Computed values

Within r2SCAN, CrB-type PbBa (Cmcm) is found to have a computed band gap of 0.00 eV.
Within GW (G0W0 from LDA), 3C-SiC (F4̄3m) (-3% [001] uniaxial strain, lateral dimensions fixed) is found to have a computed band gap of 1.93 eV. In experiments on unstrained SiC (cubic, F-43m), the band gap is 2.42 eV.
PtIrW₂ (Pmm2) was studied in PBE, where its computed band gap equals 0.00 eV.
AlSc₂N₃ (I4/mmm) (+4.5% [001] uniaxial strain, lateral dimensions fixed) was studied in LDA, where its computed band gap equals 0.25 eV.
LiF (Fm3̄m) (3 GPa) was studied in HSE06@PBE, where its computed band gap equals 11.74 eV. In experiments on LiF (Fm-3m) at ambient pressure, the band gap is 14.4 eV.
half-Heusler ScNiSb (F-43m) (at 5 GPa) was studied in GW (G0W0 from PBE), where its computed band gap equals 0.68 eV. As measured, ScNiSb (F-43m) at ambient pressure has a band gap of 0.38 eV (Arrhenius fit of resistivity).
GaCuSe₂ (R3̄m) was studied in MS2, where its computed band gap equals 0.34 eV. Measurements on GaCuSe2 (chalcopyrite, I-42d) find a band gap of 1.68 eV.
Within revTPSS, inverse perovskite InSc₃C is found to have a computed band gap of 0.00 eV.
Within PBE+rVV10L, Al₂InN₃ (P3m1) (ε_biax = +1.5% in the (0001) plane) is found to have a computed band gap of 1.20 eV.
Within PBEsol, Y₂C (R3̄m) (-3% (0001) biaxial strain, out-of-plane dimension fixed) is found to have a computed band gap of 0.00 eV. Experiment gives unstrained Y2C (R-3m) a band gap of 0 eV (metallic, no gap).
Ga₂PSb (P3m1) was studied in HSE03, where its computed band gap equals 0.00 eV.
Within r2SCAN, hexagonal Li₃P is found to have a computed band gap of 1.05 eV.
Al₂GaN₃ (I4/mmm) (ε_biax = -2.25% in the (100) plane) was studied in PBEsol, where its computed band gap equals 2.81 eV. Experiment gives Al2GaN3 (alloy, P63mc) a band gap of 4.87 eV (film, optical transmittance and reflectance).
Within PBEsol, CaMgO₂ (R3̄m) is found to have a computed band gap of 4.32 eV.
B₂AsN (P4̄m2) was studied in HSE03, where its computed band gap equals 0.57 eV.
Within HSE06, orthorhombic FeS₂ (+1.5% strain applied along the [001] axis) is found to have a computed band gap of 2.19 eV.